Computed values

## BaIrNiAs2 (I-4m2), (1 0 0) surface plane, 4.0 Å thick film
r2SCAN+rVV10 results
surface energy: 0.96 J/m2

## CsAgBr2 (P4/nmm)
r2SCAN+rVV10 results
volume: 34.7 Å³/atom
lab value: CsAgBr2 (Cmcm): volume 33.86 Å³/atom (diffraction)

## HfTiSi4 (Pmma), (100) surface, 9.0 Å film
r2SCAN+SOC results
work function: 4.49 eV

## LaYSc8Ni10 (I4/mmm)
DFT (PBEsol) results
density of states within about 0.4 eV of the Fermi level: 0.703 states/eV per atom
energy of mixing from YSc4Ni5 and LaSc4Ni5 in the P4/mmm structure: 7.966 meV/atom

## K2HgTe2 (C2/m)
HSE06 hybrid DFT results
formation energy: -0.86 eV/atom

## InAlTe3 (Cc), (0 1 0) surface plane, 12.9 Å thick film
HSE06 hybrid DFT results
electron affinity: 4.05 eV

## YCu2Si2 (I4/mmm), (100) surface, 5.9 Å film
PET-OMAD-S (machine-learned potential) results
surface energy: 1.68 J/m2

## Mg2Ga (P-62m), (10-10) surface plane, 13.4 Å thick film
HSE06 hybrid DFT results
work function: 3.88 eV

## Y2Cr2CSi2 (C2/m)
r2SCAN meta-GGA results
lattice constant a: 10.54 Å
lattice constant b: 3.723 Å
lattice constant c: 6.974 Å

## V4Mo3 (R-3m)
HSE06 hybrid DFT results
computed band gap: 0.00 eV

## IrPt2B2 (C2/m), (1 0 0) surface plane, 12.1 Å thick film
optB86b-vdW results
work function: 5.42 eV

## Sr2RuH6 (Fm-3m), (110) surface, 8.0 Å film
DFT-LDA results
electron affinity: 1.99 eV

## ordered SrMg0.5Zn0.5 (R3m), Ca replacing Mg, 1/7 substitution
DFT (PBEsol) results
lattice constant a: 4.775 Å
lattice constant c: 22.65 Å
mean distance from the doped site to its 3 nearest neighbours: 2.905 Å
change in volume per atom: 1.668 %

## Ti2WSi2 (P4/mbm), (1 0 0) surface plane, 9.7 Å thick film
HSE06 hybrid DFT results
remark: doubtful: it includes the strain energy of another functional's geometry
surface energy: 2.91 J/m2

## Sc9Ga3O2 (P-3m1), neutral Ga vacancy (site 2 of 2), 28 atoms per supercell
DFT (PBEsol) results
density of states within about 0.4 eV of the Fermi level: 0.931 states/eV per atom

## LiFeN (Pmn21), (1 0 0) surface plane, 7.1 Å thick film
DFT (PBEsol) results
surface energy: 1.87 J/m2

## Sn3Si4C3 (Cm)
HSE12 results
computed band gap: 0.00 eV

## ZrPdZn11 (P-1), neutral Pd on the Zn site (next to 1 Pd, 9 Zn and 2 Zr), 26 atoms per supercell
r2SCAN meta-GGA results
mean outward shift of the defect site's first shell of neighbours: -0.006 Å
largest shift of a host atom: 0.102 Å

## ytterbium hexaboride (Pm-3m)
PET-OMat-S (machine-learned potential) results
volume: 9.7 Å³/atom

## KNaTl2O2 (Cm), Zn replacing Tl (site 1 of 2), 1/12 substitution
DFT (PBEsol) results
substitution energy: 0.27 eV

## KRbCl4F2 (P4/mmm)
rSCAN results
remark: doubtful: it includes the strain energy of another functional's geometry
energy of mixing from RbCl2F and KCl2F in the P4/mmm structure: 4.525 meV/atom

## AlGaS3 (Cc)
r2SCAN meta-GGA results
density: 2.654 g/cm³
mean distance to the nearest neighbour: 2.238 Å
lattice constant a: 9.550 Å
lattice constant b: 9.538 Å
lattice constant c: 7.123 Å
β of the conventional cell: 131.9 °

## L12 TaRh3, Bi replacing Ta, 1/8 substitution
r2SCAN+rVV10 results
density of states within about 0.4 eV of the Fermi level: 0.578 states/eV per atom

## Ta5Mn4Fe (P4/mmm), (1 1 0) surface plane, 6.4 Å thick film
HISS results
remark: doubtful: the cells may be in different spin or electronic states, so their differences needn't come from the stated change
magnetic moment: 0.79 μB/atom

## silicon phosphide (R-3m), two-dimensional structure, number of layers: 2
DFT-LDA results
electron affinity: 4.48 eV

## MgLa2VO6 (R-3), neutral Mg on the La site, supercell size: 30 atoms, reference: pure elements
DFT (PBEsol) results
formation energy: 3.14 eV

## NiCu2Zn3 (P4/mmm)
DFT-LDA results
density of states within about 0.2 eV of the Fermi level: 0.329 states/eV per atom

## HfPdSb (P-62m)
DFT (PBEsol) results
volume: 19.0 Å³/atom

## AgGa2Se4 (I-4), Zn replacing Ga (site 2 of 2), 1/10 substitution
r2SCAN meta-GGA results
remark: doubtful: it includes the strain energy of another functional's geometry
substitution energy: 0.98 eV

## Pb6STe5 (P-1), neutral S on the Te site (site 3 of 3), supercell size: 24 atoms, reference: pure elements
r2SCAN meta-GGA results
formation energy: -0.15 eV

## Rb2MgMnF6 (P4/mmm), Ag replacing Mg, 1/4 substitution
DFT (PBEsol) results
remark: not the ground state
substitution energy: 5.88 eV

## Ag4CuIn (P3m1), (11-20) surface plane, 5.9 Å thick film
DFT (PBEsol) results
remark: doubtful
density of states within about 0.2 eV of the Fermi level: 0.382 states/eV per atom